First-principles data

Os4YSb12 (Im-3, no. 204); DFT (PBE); formation energy: -0.10 eV atom⁻¹
Co5Gd (P6/mmm, no. 191); DFT (PBEsol) (remark: not the ground state); density of electronic states g(E) within roughly 0.2 eV on either side of the Fermi level: 1.630 states/eV per atom; spin polarization near EF: -74.99 %
orthorhombic NiGe (Pnma, no. 62); DFT (PBE) (remark: doubtful: it includes the strain energy of another functional's geometry); formation energy: -0.30 eV atom⁻¹
Ti2GeO6 (C222, no. 21); rigid-ion Morse (force field); arithmetic mean of the Voigt and Reuss shear moduli: 18.57 GPa; polycrystalline Young's modulus (Hill): 52.40 GPa
In2Zn3S6 (P3m1, no. 156); DFT (LDA); formation energy: -0.83 eV atom⁻¹
ordered Ga0.375Al0.625As (P3m1, no. 156), P3m1 chemical order, 38% hetero-pairs; DFT (r2SCAN); average volume per atom: 22.8 A^3/atom
VTi3Hf2N6 (Cm, no. 8), +1.5% [001] uniaxial strain; DFT (PBE); density of electronic states g(E) within roughly 0.4 eV on either side of the Fermi level: 0.409 states/eV per atom
GeS, freestanding sheet, in the unit cell of GeSe; DFT (PBE); theoretical minimum direct band gap: 1.818 eV
PdLiPt3 (P2_1/m, no. 11); PET-OMat-S (machine-learned potential); formation energy: -0.32 eV atom⁻¹
IrPtCoRu (P4mm, no. 99); DFT (PBE); magnetic moment per atom: 0.39 Bohr magnetons per atom
LaYO3 (P3m1), -1.5% biaxial strain in the (10-10) plane; GW (G0W0 from PBE); theoretical minimum direct band gap: 6.004 eV
ordered Hf0.25Zr0.25Ti0.5Si2 (Cm, no. 8); PET-OMAD-S (machine-learned potential); compression modulus: 131 GPa
VAg5F8 (C2, no. 5); DFT (r2SCAN); magnetic moment per atom: 0.14 Bohr magnetons per atom
TeSe5 (C2), +0.5% biaxial strain in the (010) plane; PET-OMAD-S (machine-learned potential); average volume per atom: 25.4 A^3/atom
PbTiSr2O6 (P4/mmm, no. 123); DFT (PBEsol); me*: 0.17 m_e
AlGa2P3 (C222, no. 21); GFN1-xTB (tight binding); average volume per atom: 22.1 A^3/atom
Na2CuInP2 (P-4m2); DFT (PBE); crystal density: 3.909 g/cm^3; nearest-neighbor distance averaged over all atoms: 2.732 angstrom; unit cell dimension a: 4.134 angstrom; cell length c: 7.116 angstrom; average Cu-site bond length (12 nearest neighbors): 2.938 angstrom
zinc-blende CdS (F-43m), -0.75% uniaxial strain along [111]; PET-OMat-S (machine-learned potential); average volume per atom: 26.1 A^3/atom; vs experimental value: unstrained CdS (F-43m): volume = 24.81 Å³/atom (diffraction)
MgTe (Fm-3m, no. 225), NaCl-type starting structure; PET-OMat-S (machine-learned potential); formation energy: -0.82 eV atom⁻¹; vs experimental value: MgTe (phase not stated): formation enthalpy = -50 kcal/mol (298 K)
CdCl2-type NiCl2, under biaxial strain of +1% in the (0001) plane; DFT (LDA); average volume per atom: 18.2 A^3/atom; vs experimental value: unstrained NiCl2 (R-3m): volume = 20.31 Å³/atom (diffraction)
LaLuAl2O6 (I-42m), -1.2% biaxial strain in the (100) plane; PET-OMat-S (machine-learned potential); energy difference ΔE with respect to the unstrained lattice: 4.037 meV atom⁻¹; half-trace of the in-plane stress tensor (compression negative): -5.187 GPa
Si2CGe (P3m1), -1.2% uniaxial strain along [0001]; PET-OMat-S (machine-learned potential); lowest Γ-point phonon frequency excluding acoustic modes (imaginary reported as negative): 130.7 cm^-1
Al6Cu2CoMn3 (P2/m, no. 10), at p = 4.5 GPa; DFT (PBE); average volume per atom: 12.5 A^3/atom
chalcopyrite AgGaS2 (I-42d), +2% biaxial strain in the (001) plane, other dimensions held; DFT (LDA); theoretical minimum direct band gap: 0.711 eV; vs experimental value: unstrained AgGaS2 (I-42d): band gap = 2.62 eV (298 K)
Na3As-type Rb3As; DFT (r2SCAN); average volume per atom: 43.0 A^3/atom
Ca6PAs3 (R-3m); LAK; hole effective mass (harmonic mean over directions): 0.818 m_e
Zr2NbO6 (P-3m1, no. 164), under biaxial strain of -0.5% in the (11-20) plane; DFT (PBE); average volume per atom: 10.9 A^3/atom
RuTaSi (Ima2, no. 46); DFT (PBEsol); average volume per atom: 14.4 A^3/atom
Pb5C4Ge (R3m, no. 160), at p = 1 GPa; MACE-MPA-0 (machine-learned potential); average volume per atom: 20.7 A^3/atom
ordered Sn0.25Ge0.5Si0.25O2 (C2, no. 5); MACE-MPA-0 (machine-learned potential); arithmetic mean of the Voigt and Reuss shear moduli: 22.22 GPa; polycrystalline Young's modulus (Hill): 45.80 GPa
ordered Ga0.25Al0.75N (Pm, no. 6), Pm chemical order, 42% hetero-pairs; HSE06@PBE; theoretical Eg: 4.94 eV; vs experimental value: Ga0.25Al0.75N (alloy, wurtzite, P63mc): band gap = 5.25 eV (film, 300 K, deep-UV photoluminescence)
Na2CO3 (C2/m, no. 12), under biaxial strain of +1% in the (010) plane; DFT (r2SCAN); energy difference ΔE with respect to the unstrained lattice: 0.570 meV atom⁻¹; half-trace of the in-plane stress tensor (compression negative): 1.020 GPa